Calculated properties

B3AlP3As in Amm2, at 3 GPa | DFT-PBEsol | density of states within about 0.2 eV of the Fermi level: 0.071 states/eV per atom
CaCdAsH in P63mc, +1.5% uniaxial strain along [11-20], other dimensions held | GAM (remark: without LO-TO splitting) | top optical phonon: 1197 cm-1
Al2Ga3P4Sb in R3m | DFT (r2SCAN) | volume: 21.9 Å³/atom
CaZnSSe in P-4m2 | N12 | mean electronic relative permittivity: 4.985 | long-wavelength refractive index (mean over directions): 2.233 | birefringence (extraordinary less ordinary index): -0.028
Sn2Bi2S5 in Cm | DFT (LDA) | theoretical band gap: 0.00 eV
ZrAg2Ga in I4/mmm | DFT-PBEsol | density of states within about 0.2 eV of the Fermi level: 0.487 states/eV per atom | mean Fermi velocity: 4.633 10⁵ m/s | shear modulus (Hill average): 25.32 GPa | Young's modulus (Hill average): 70.94 GPa | elastic constant C11: 153.8 GPa | elastic constant C12: 103.2 GPa
YB in Cmcm, orthorhombic | DFT-PBEsol (remark: without LO-TO splitting) | top optical phonon: 978 cm-1
Ga3P2Sb in P-4m2 | MN15-L | theoretical smallest direct gap: 0.786 eV; vs expt.: Ga3P2Sb (alloy, F-43m): band gap 1.65 eV (film)